Compound & Space group & System & Theory & Volume [Å³/atom] & experiment \\
\hline
willemite-II silicon nitride & I-43d, no. 220 & uniaxially strained by -3% along [001] & non-SCC DFTB (tight binding) & 9.4 & unstrained Si3N4 (P63/m): volume 10.39 Å³/atom (150 K, diffraction) \\